DFT results

According to DFT-HSE06, zinc metastannate in C2/m has a theoretical smallest valence-to-conduction band gap at the same k-point of 3.374 eV. Experimentally, ZnSnO3 (R-3) has an optical gap of 3.7 eV (at an unstated temperature, by optical absorption).
At the r2SCAN+rVV10 level, Al5 As1 P3 Sb1 in R3m shows a theoretical smallest valence-to-conduction band gap at the same k-point of 1.141 eV.
According to DFT-HSE06, Al2PSb in P3m1 (+3% uniaxial strain along [11-20]) has a theoretical smallest valence-to-conduction band gap at the same k-point of 0.696 eV.
According to r2SCAN+D3(BJ)-ATM, As2 Bi1 H3 Sr3 Zn3 in R3 (at 5 gigapascals) has a theoretical smallest valence-to-conduction band gap at the same k-point of 1.686 eV.